Computed values

Calculations on WTa₂S₄Se₂ [P6̄m2] with mBEEF (remark: doubtful: it includes the strain energy of another functional's geometry) yield a formation enthalpy of -0.8 eV per atom.
With r²SCAN+rVV10, we obtain for C16H8Br2N2O2 [P21/c] a formation enthalpy of -0.1 eV per atom.
As measured, HgS (P3121) has a formation enthalpy of -58.2 kJ/mol (298 K, red form). With AM05, we obtain for rock-salt HgS a formation enthalpy of -0.2 eV per atom.
Calculations on MgAg₂ZrSe₄ [I4̄] ((001) in-plane biaxial strain of +3.6%) with r²SCAN yield a conduction-band effective mass of 0.76 m0.
Calculations on CdAt₂ [I4̄2d] with PBEsol yield a frequency of the lowest Γ-point optical mode (negative values denote imaginary frequencies) of 23.33 1/cm, an average ε∞ of 5.817 and a n_avg (long-wavelength limit, mean over directions) of 2.412.
With MACE-MPA-0 (machine-learned potential), we obtain for MnIrCoSn [F-43m] a Hill-averaged shear modulus GH of 44.81 GPa, a Young's modulus E in the Hill approximation of 124.5 GPa, an elastic tensor component C11 of 202.0 GPa, an elastic tensor component C12 of 181.5 GPa, an elastic tensor component C44 of 105.2 GPa and a Poisson's ratio from the Hill-averaged bulk and shear moduli of 0.390.
In the lab, LiTaO3 (R3c) shows a longitudinal speed of sound of 6.19 km/s and a Debye temperature of 452 K (diffraction, tantalum-rich crystal, X-ray Debye-Waller factor). In the lab, LiTaO3 (trigonal, R3c) shows a Poisson's ratio of 0.207 (298 K, Hill average of single-crystal elastic constants) and a transverse speed of sound of 3.514 km/s (298 K, Hill average of measured adiabatic single-crystal elastic constants). With PBEsol, we obtain for paraelectric LiTaO₃ an elastic tensor component C33 of 283.6 GPa, an elastic tensor component C44 of 113.1 GPa, a Poisson's ratio from the Hill-averaged bulk and shear moduli of 0.231, a longitudinal sound velocity vl (polycrystalline) of 6.322 km s⁻¹, a shear sound speed (polycrystalline) of 3.739 km s⁻¹ and a Debye temperature (elastic) of 561.4 K.
With AM05, we obtain for V₃W₂Al [P4/mmm] a computed Eg of 0.0 eV.
Measurements on unstrained In2Si2O7 (C2/m) find a volume of 11.89 Å³/atom (300 K, diffraction). With MACE-MPA-0 (machine-learned potential), we obtain for thortveitite-type In₂Si₂O₇ (+2% [001] uniaxial strain) an average volume per atom of 13 Å³ per atom.
With PBEsol, we obtain for MgSc2SnN4 [Pmm2] a shear sound speed (polycrystalline) of 3.827 km s⁻¹ and a Debye temperature (elastic) of 539.5 K.
As measured, ZnS (4-layer polytype, P63mc) has a volume of 19.81 Å³/atom (diffraction). Calculations on ZnS [P63/mmc] with PBEsol yield an average volume per atom of 16 Å³ per atom.
Calculations on Hf4PtPd [P4/mmm] (+0.75% biaxial strain in the (001) plane) with MACE-MPA-0 (machine-learned potential) yield an energy difference ΔE with respect to the unstrained lattice of 1.064 meV per atom and an avg. in-plane stress (+ = tension) of 1.185 GPa.
Calculations on Hf2VIn [P4/mmm] (+1% biaxial strain in the (001) plane, other dimensions held) with PBEsol yield a reflectivity R(λ = 589 nm) of 50.69 %, a refractive index n (λ = 589 nm) of 4.223, an absorption index k at 589 nm of 2.641, a refractive index n (λ = 193 nm) of 1.167 and an absorption index k at 193 nm of 1.943.
With PBEsol, we obtain for W₃CP [Cmcm] a formation enthalpy of -0.1 eV per atom.
Calculations on AgHg₂InSe₂S₂ [Fmm2] with CAM-B3LYP yield a computed Eg of 3.1 eV.
Calculations on SmAuO₂ [R3̄m] with PBEsol yield a theoretical density of 9.164 g/cc, an average nearest-neighbour interatomic distance of 2.071 Å, a unit cell dimension a of 3.667 Å, a c lattice constant of 17.71 Å and an average of the 2 shortest interatomic distances from the Au site of 1.985 Å.
With PBEsol, we obtain for Rh4NiPtAl6 [C2/m] (remark: without LO-TO splitting) an ω_max(Γ) of 357 1/cm.
Calculations on CsTlTaCl6 [P3m1] with PBEsol yield an average volume per atom of 28 Å³ per atom.
With PBEsol, we obtain for BaPbTa₂O₆ [P4/mmm] ((001) in-plane biaxial strain of -2%) a DOS within ~0.2 eV of EF of 0.316 states/eV per atom, an energy difference ΔE with respect to the unstrained lattice of 15.94 meV per atom and an avg. in-plane stress (+ = tension) of -9.791 GPa.
Measurements on InNbO4 (P2/c) find a volume of 11.96 Å³/atom (diffraction). Calculations on wolframite-type InNbO₄ with SevenNet-0 (machine-learned potential) yield an average volume per atom of 13 Å³ per atom.
Calculations on W₂Mo₂SSe₇ [P3m1] (+1.5% biaxial (0001) strain at constant perpendicular cell length) with GFN1-xTB (tight binding) (remark: doubtful: it relaxed to a cell whose proportions differ from the given one's by over 8%) yield a conduction-band effective mass of 0.91 m0.
With GLLB-SC, we obtain for Na₂SeS [P6₃mc] ((101̄0) in-plane biaxial strain of +0.8%) a hole conductivity effective mass (directional harmonic mean) of 1.086 m0.
Calculations on InB3P2Sb2 [Cmm2] with MACE-MPA-0 (machine-learned potential) (remark: doubtful: it relaxed to a cell whose proportions differ from the given one's by over 8%) yield a bulk modulus B of 95 GPa.
Calculations on Zr₆NiSn₂ [P6̄2m] with PBEsol+DMFT yield a maximum PM-phase persistent d-shell moment of 0.038 Bohr magnetons, a largest instantaneous d-shell moment m_inst of 1.074 Bohr magnetons and a quasiparticle mass enhancement 1/Z of 1.017.